Simulation summary

NbW3 (space group P4/mmm) was studied in DFT (PBEsol), where its average DOS within approximately ±0.2 eV of the Fermi level equals 0.379 states/eV per atom and its average Fermi velocity equals 8.013 10⁵ m/s.
orthorhombic Cu3AsS4 (+1.6% (001) biaxial strain) was studied in r2SCAN meta-GGA, where its energy relative to the unstrained structure equals 4.313 meV atom⁻¹ and its average in-plane stress (σxx + σyy)/2 (tensile > 0) equals 2.542 GPa.
AsAlO3 (space group R3m) (at 1.5 GPa) was studied in GW (G0W0@PBE), where its computed electronic band gap equals 5.46 eV.
Within PBE0, ordered Hg0.5Zn0.5S (space group P3m1) (cell parameters taken from HgZnSe2) is found to have a computed electronic band gap of 1.80 eV.
Within PET-OMat-S (machine-learned potential), NiAgCu (space group P3m1) (remark: without LO-TO splitting) is found to have a top zone-centre optical mode of 245 cm-1.
SiC4 (space group R3m) was studied in GFN1-xTB (tight binding), where its atomic volume equals 7.6 Å^3/atom.
Within PET-OMAD-S (machine-learned potential), AgZn2GaS4 (space group Pmn21) is found to have a Hill-averaged shear modulus GH of 27.46 GPa, a VRH-averaged elastic modulus E of 73.18 GPa, an isotropic Poisson ratio (VRH) of 0.332, a polycrystalline longitudinal sound velocity of 4.921 km/s, an aggregate shear-wave velocity VS of 2.466 km/s and a Debye temperature derived from elastic moduli of 303.1 K.
Within PBE+D3, wurtzite LiCl (remark: without LO-TO splitting) is found to have a top zone-centre optical mode of 391 cm-1. Measurements on LiCl (Fm-3m) find a highest zone-centre phonon of 201 cm⁻¹ (film, far-infrared transmission).